Computed values

| Formula | Symmetry | Case | Method | Remark | Result | lab value |
|---|---|---|---|---|---|---|
| Rb2PbTe2 | No. 72 | - | AK13 | doubtful | hole eff. mass (directional harmonic avg.) 2.943 m0 | - |
| Rb2LiAsF6 | No. 225 | -3.6% axial strain in the [001] direction | r²SCAN | - | hole eff. mass (directional harmonic avg.) 2.322 m0; E_strain 2.557 meV per atom; uniaxial stress (tension positive) -1.657 GPa | - |
| Sr3VN3 | No. 63 | - | N12 | doubtful | hole eff. mass (directional harmonic avg.) 1.925 m0 | - |
| Ba3VN3 | No. 63 | - | AK13 | - | hole eff. mass (directional harmonic avg.) 2.093 m0 | - |
| Pb2Sn6Se7S | No. 8 | (010) in-plane biaxial strain of -1% | rev-vdW-DF2 | - | hole eff. mass (directional harmonic avg.) 0.120 m0; E_strain 1.006 meV per atom; average in-plane normal stress (+ tensile, − compressive) -0.571 GPa | - |
| Zn4SeTe2S | Cm | +1.6% uniaxial strain along [001], other dimensions held | GLLB-SC | - | hole eff. mass (directional harmonic avg.) 0.303 m0 | - |
| C4HN5 | No. 14 | - | r²SCAN+D3(BJ) | - | hole eff. mass (directional harmonic avg.) 5.339 m0 | - |
| Pb2Cd2SSe3 | No. 8 | - | GGA-PBEsol | - | hole eff. mass (directional harmonic avg.) 0.415 m0 | - |
| Rb3NbO8 | No. 121 | - | r²SCAN | doubtful | hole eff. mass (directional harmonic avg.) 4.468 m0 | - |
| Lu2ScAuO6 | No. 2 | - | GGA-PBEsol | - | hole eff. mass (directional harmonic avg.) 1.653 m0 | - |
| pyrochlore Sc2Si2O7 | Fd-3m | +2.25% shear strain between [001] and [110] | GGA-PBEsol | doubtful | hole eff. mass (directional harmonic avg.) 1.366 m0 | - |
| alpha-GeS | - | [100]–[010] shear strain: +1.8% | MS2 | - | hole eff. mass (directional harmonic avg.) 1.053 m0 | unstrained GeS (orthorhombic layered, Pnma): hole mass 1.59 m_e (along b, 77 K, ARPES) |